Benchmark for Sc2Ir5B2Si (P4/mbm)

### Lattice constant a
| source | value | notes |
|---|---|---|
| expt. | 9.227 Å | diffraction |
| r2SCAN | 9.19 Å | calculated |

### Lattice constant c
| source | value | notes |
|---|---|---|
| expt. | 3.069 Å | X-ray diffraction |
| r2SCAN | 3.106 Å | calculated |

### Volume
| source | value | notes |
|---|---|---|
| expt. | 13.06 Å³/atom | diffraction |
| PBE | 13.33 Å³/atom | calculated |
| r2SCAN | 13.12 Å³/atom | calculated |